With Boltzmann equation in r2SCAN, we obtain for LiGe2N3 (Cmc21, no. 36) a coherence fraction κ_C/(κ_P + κ_C) at room temperature from r2SCAN BTE calculations of 0.35 %, a ratio of κ_L in the most conductive direction to that in the least conductive at room temperature (Boltzmann transport, r²SCAN) of 1.47, a r2SCAN phonon thermal conductivity κ_ph in the direction of poorest heat conduction at room temperature of 42.1 W m⁻¹ K⁻¹, an average relative linewidth ⟨Γ/ω⟩ at room temperature from the r2SCAN phonon Boltzmann equation of 0.44 % and a BTE-calculated mean phonon thermal conductivity κ_ph at room temperature using the r²SCAN functional of 52.50 W m⁻¹ K⁻¹.
Calculations on AgInGeSe4 (I-4) (temperature: 300, mass of: Ag, mass: 300.0) with Boltzmann equation in r2SCAN, with Ag's mass set to 300 yield an average lattice thermal conductivity at room temperature (BTE, r2SCAN) with the atomic mass of one element changed of 1.25 W m⁻¹ K⁻¹, a lattice thermal conductivity along the most conductive direction at room temperature (BTE, r2SCAN, atomic mass of one element changed) of 1.27 W m⁻¹ K⁻¹, a minimum over directions of the lattice thermal conductivity κ_l at room temperature from r2SCAN Boltzmann transport with mass substitution on one element of 1.21 W m⁻¹ K⁻¹, a ratio of maximum to minimum directional lattice thermal conductivity at room temperature from the Boltzmann transport equation with r2SCAN and an altered atomic mass for one element of 1.04, an isotopically pure average lattice thermal conductivity at room temperature (r2SCAN, BTE, one element's mass changed) of 1.26 W m⁻¹ K⁻¹ and a mean fractional linewidth ⟨Γ/ω⟩ at room temperature from the phonon BTE (r2SCAN, one element assigned a different mass) of 2.46 %.
With HSE06 hybrid DFT, we obtain for potassium palladium phosphide (K2PdP2) (Cmcm, no. 63) a computed E_g of 1.85 eV.
Calculations on Ba3Fe2O5 (Immm) with Boltzmann equation in r2SCAN+U yield a proportion of κ_lat due to intermode phonon tunnelling at room temperature (Boltzmann transport, r²SCAN+U) of 11.03 % and a mean relative phonon linewidth at room temperature (BTE, r2SCAN+U) of 3.88 %.
Calculations on YRh3 intermetallic (P63/mmc, no. 194) with r2SCAN meta-GGA yield a modulus of rigidity of 69 GPa and a Young modulus of 183 GPa.
Calculations on molybdenum iron carbide (Mo3Fe3C) (Fd-3m, no. 227) with r2SCAN+DMFT at 600 K with a fixed double counting yield a relative change in resistivity for a tenfold reduction in the assumed scattering rate of 25 % and a paramagnetic-state electron thermal conductivity at 600 K from dynamical mean-field theory of 18.0 W m⁻¹ K⁻¹.
With r2SCAN, intrinsic part, bands filled at 300 K, we obtain for Ir4Cu intermetallic (I4/m, no. 87) a r2SCAN spin Hall conductivity with spin polarization parallel to the spin current of 243 ħ/e S/cm and a spin Hall conductivity σ_SH from the r2SCAN meta-GGA of 322 ħ/e S/cm.
With r2SCAN meta-GGA, we obtain for Y3Pd6Zn2 intermetallic (Im-3m, no. 229) a spectral bandwidth of optical hyperbolicity of 0.00 eV, a chroma of 1, a lightness index L* of 77.5, a colour coordinate a* of 0.00, a color coordinate b* of 1 and a lowest principal plasma energy of 2.71 eV.
Calculations on TiGeO4 (I41md, no. 109) with r2SCAN meta-GGA yield a density of 5.17 g/cm3, an energy above the convex hull of competing phases of 50 meV/atom and a cohesive energy (E_coh) of 5.84 eV/atom.
When BAsO4 (I-4) is measured, the bulk modulus is 49 GPa (powder, high-pressure X-ray diffraction). Calculations on cristobalite-type BAsO4 (I-4) with r2SCAN, Reuss's bound at 300 K yield a r2SCAN-calculated K_Reuss at room temperature of 53.9 GPa.
With r2SCAN+U, we obtain for MnGa2O4 (Imma) a density of 5.74 g/cm3 and an energy above the convex hull of competing phases of 66 meV/atom.
Calculations on the (0001) facet of hexagonal perovskite Ba5Nb4O15 with r2SCAN meta-GGA yield a VBM depth below vacuum of 5.09 eV.
Calculations on thortveitite-type yttrium pyrosilicate with DD-r2SCANH with spin-orbit coupling yield a DD-r2SCANH minimum direct gap minus fundamental gap of 0.00 eV.
Calculations on Sc12Co6Al intermetallic (Im-3, no. 204) with r2SCAN meta-GGA yield a V/N of 18.9 Å3/atom.
Calculations on calcium lead sulfide (Ca3PbS4) (Pmmm, no. 47) with r2SCAN+rVV10 yield an enthalpy of formation of -2.02 eV/atom.
With r2SCAN+D4, with independent particles, we obtain for discandium carbide (P-3m1, no. 164) an imaginary part of the film's refractive index at 248 nm of 1.86 and a refractive index n of the film at 248 nm of 1.80.
With perturbation theory (r2SCAN), we obtain for lanthanum aluminum sulfide (La3AlS6) (Cmc21, no. 36) an optical dielectric constant (AMSET input) of 5.5.
With r2SCAN meta-GGA, we obtain for the (1 2 -1) facet of Ag4Zn3Al2 intermetallic (P-1, no. 2) a surface energy of 0.98 J/m2.
In experiments on ZnGa2O4 (Fd-3m), the thermal conductivity is 19.46 W/(m K) (polycrystal, 295 K). Calculations on zinc gallate (Fd-3m, no. 227) (temperature: 300) with Boltzmann equation in PET-OMat, on a structure that the potential relaxed and DFT didn't yield an isotropic average of the lattice thermal conductivity κ_l at room temperature from MLP-based BTE calculations of 18.57 W m⁻¹ K⁻¹, a MLIP-BTE lattice thermal conductivity κ_L in the best-conducting direction at room temperature of 18.57 W m⁻¹ K⁻¹, a lattice thermal conductivity along the least conductive direction at room temperature (BTE, machine-learned potential) of 18.57 W m⁻¹ K⁻¹, a MLIP-based Boltzmann-transport lattice thermal conductivity anisotropy (highest/lowest direction) at room temperature of 1.00, a directionally averaged lattice thermal conductivity κ_L of the isotopically pure crystal at room temperature from the phonon BTE with an ML potential of 18.83 W m⁻¹ K⁻¹ and a mean relative phonon linewidth at room temperature (BTE, machine-learning potential) of 1.74 %.
With r2SCAN+rVV10, we obtain for lead telluride (PbTe2) (I4/mcm, no. 140) a Q_LSP (−ε′/ε″) at 800 nm of 0.00, a power reflection coefficient at 800 nm of 44 % and a 800 nm reflectivity contrast between light polarizations of 10 points.
With r2SCAN+U, we obtain for Rb2NaVOF5 (I4mm) a V/N of 14.9 Å3/atom.
With r2SCAN meta-GGA, we obtain for IrSbS (Pca21) a lattice thermal conductivity along the a axis at room temperature from the Boltzmann transport equation with r2SCAN of 21.47 W m⁻¹ K⁻¹, a lattice thermal conductivity along the b axis at room temperature (BTE, r2SCAN) of 19.39 W m⁻¹ K⁻¹, a lattice thermal conductivity κ_L in the c direction at room temperature from the phonon BTE with the r2SCAN functional of 22.55 W m⁻¹ K⁻¹, a thermal-conductivity-weighted median phonon mean free path at room temperature from r2SCAN BTE calculations of 113.0 nm, an average lattice thermal conductivity κ_L at room temperature without isotope scattering (Boltzmann transport equation, r2SCAN) of 21.50 W m⁻¹ K⁻¹ and a proportion of heat-carrying phonon scattering due to four-phonon interactions in an r2SCAN BTE calculation at room temperature of 3.1 %.
Calculations on Mg2NF (I41/amd) with Boltzmann equation in r2SCAN yield a coherence fraction κ_C/(κ_P + κ_C) at room temperature from r2SCAN BTE calculations of 3.72 %, a ratio of κ_L in the most conductive direction to that in the least conductive at room temperature (Boltzmann transport, r²SCAN) of 1.45, a minimum principal component of κ_ph(300 K) from the BTE at the r²SCAN level of 10.97 W m⁻¹ K⁻¹, an average relative linewidth ⟨Γ/ω⟩ at room temperature from the r2SCAN phonon Boltzmann equation of 1.98 %, a BTE-calculated mean phonon thermal conductivity κ_ph at room temperature using the r²SCAN functional of 14.28 W m⁻¹ K⁻¹ and a mean phonon thermal conductivity κ_ph at room temperature and 20 nm grain size calculated with the r2SCAN functional of 5.38 W m⁻¹ K⁻¹.
Calculations on the (150) surface of TiMoB (Cmcm) with r2SCAN meta-GGA yield a work function of 4.63 eV.
With r2SCAN meta-GGA, we obtain for C49 hafnium disilicide an enthalpy of formation of -0.56 eV/atom.
Calculations on bismuth zinc ruthenium oxide (Bi6Zn2Ru8O27) (C2, no. 5) (double counting: fixed, bands: r2scan, kelvin: 600) with r2SCAN+DMFT at 600 K with a fixed double counting yield a relative change in resistivity for a tenfold reduction in the assumed scattering rate of 11 % and a paramagnetic-state electron thermal conductivity at 600 K from dynamical mean-field theory of 5.2 W m⁻¹ K⁻¹.
With AMSET (on r2SCAN's bands), we obtain for silicon diselenide (I-42d, no. 122) an electron drift mobility in the photodiode of 62.7 cm²/(V s) and a hole mobility in the photodiode of 27.2 cm²/(V s).
With r2SCAN meta-GGA, we obtain for NaCa3MgFeSi4O14 (P1, no. 1) a B_0 of 83 GPa.
Calculations on kiddcreekite Cu6SnWS8 with r2SCAN meta-GGA yield a B_0 of 63 GPa.
Calculations on CdSnSbP (Cc, no. 9) with r2SCAN+rVV10 yield a net magnetization of 0.00 μB per atom.
Calculations on calcium zinc selenide (CaZn4Se5) (P3m1, no. 156) with HSE06 hybrid DFT yield an electronic dielectric constant of 5.49, a lowest optical phonon frequency at Γ of -14 cm-1 and a highest Γ-point phonon frequency including LO–TO splitting of 297 cm-1.
Calculations on copper(I) sulfate (Fddd, no. 70) with r2SCAN+rVV10 yield a V/N of 12.1 Å3/atom.